Computed values

Compound, Symmetry, System, Theory, Result, lab value
monoclinic TiO(SO4), #15, (001) slab, DFT (r2SCAN), surface energy 0.68 J/m², -
cubic Gd4CoCd, #216, (100) slab, DFT (r2SCAN), surface energy 1.10 J/m², -
h-YInO3, -, (10-10) slab, DFT (r2SCAN), surface energy 1.23 J/m², -
monoclinic Mg4HgO5, #12, -, G0W0 from r2SCAN, least direct gap by G0W0 from r2SCAN 4.21 eV; excess of the least direct gap over the band gap by G0W0 from r2SCAN 0.65 eV, -
orthorhombic MnFe2O4, #74, -, r2SCAN+U, largest atomic moment 4.09 μB; magnetisation 0.76 T; lead of parallel spins over the best other order -282 meV per magnetic atom, "MnFe2O4 (Fd-3m): saturation magnetisation 0.52 T (298 K); MnFe2O4 (spinel, Fd-3m): ordered moment 4.6 μB (for Mn, 4.2 K, tetrahedral A-site average, about 81% Mn, rest Fe, neutron diffraction)"
hexagonal Cu3Zn, #187, -, DFT (r2SCAN), shear modulus 42 GPa; Young's modulus 115 GPa, -
orthorhombic InO(OH), #31, -, G0W0 from r2SCAN, least direct gap by G0W0 from r2SCAN 4.03 eV; excess of the least direct gap over the band gap by G0W0 from r2SCAN 0.00 eV, "optical gap 3.7 eV (at an unstated temperature, by diffuse reflectance, on a powder)"
tetragonal Cu3PS4, #121, -, hybrid DFT (HSE06), formation energy -0.40 eV per atom, -
TiMn2 Laves phase, -, -, DFT (r2SCAN), largest atomic moment 2.86 μB; magnetisation 0.00 T; size of the spin polarisation at Fermi level 0.00 %, -
trigonal LiGeSbTe3, #156, -, "G0W0 from r2SCAN, before the exciton", "computed band gap by G0W0, before the exciton 1.11 eV", -
rhombohedral Zn3Al2S6, #146, -, the RPA on a reaction (on r2SCAN's orbitals), energy to give off solid S by the RPA 1.84 eV per S atom, -
ilmenite-type ZnTiO3, R-3, -, the RPA on the bulk modulus (on r2SCAN's orbitals), bulk modulus by the RPA 184 GPa, -